Compound, Space group, Case, Theory, Volume [Å³ per atom], experiment
SrZn4, I4/mmm, -, r2SCAN, 20.0, -
RbZr3C2O2, P3m1, -, r2SCAN, 14.2, -
Li7TaO4F4, I4/mmm, -, r2SCAN, 8.4, -
In2TeSe2, Cc, -, r²SCAN+rVV10, 31.5, -
NaTaS3, Pnma, -, r2SCAN, 20.1, -
mercurous tungstate, C2/c, -, r²SCAN+D4, 16.1, -
Mg2RhH2, I4/mmm, -, r2SCAN, 11.1, -
Li3Pd2Pt, R-3c, -, r2SCAN, 13.6, -
BaHgSnS4, Ama2, -, r²SCAN+rVV10, 27.9, BaHgSnS4 (Pnn2): volume = 27.66 Å³/atom (diffraction)
cubic zinc indium sulfide, -, -, r2SCAN, 21.5, volume = 21.21 Å³/atom (diffraction)
LuYSb2, R-3m, -, r2SCAN, 29.0, -
TaMn2B4, Immm, -, r2SCAN, 8.8, -
RbIrO3, Cmcm, -, r2SCAN, 13.8, -
Rb2Li2HfSe4, P42/mcm, -, r2SCAN, 30.0, -
CuCdAsSe4, I-4, -, r²SCAN+rVV10, 24.3, -
SrMg2Pd2, I4/mmm, -, r2SCAN, 22.1, -
CdSb7As, Cm, no spin, r²SCAN+rVV10, 29.1, -
Mg4ScPS4, Cm, -, HSE06, 17.9, -
La2Pt2I, P63/mmc, -, r²SCAN+rVV10, 29.2, -
Rh2CoSn, I4/mmm, -, r2SCAN, 14.7, -
tetragonal scheelite BiVO4, I41/a, -, r²SCAN+D4, 12.6, BiVO4 (Pbcn): volume = 13.51 Å³/atom (diffraction)
ThSn2, Cmcm, -, r2SCAN, 28.6, volume = 27.79 Å³/atom (diffraction)
tellurium dioxide, I41/a, -, r²SCAN+rVV10, 14.7, TeO2 (P41212): volume = 14.70 Å³/atom (diffraction)
ordered Rb0.5K0.5Cu2Si, R-3m, -, r2SCAN, 22.2, -